Benchmark for C14H8Cd3N10S6 (P-1)

Volume: calculated: r²SCAN+rVV10 14.78 Å³/atom | measured: 15.24 Å³/atom (293 K, diffraction)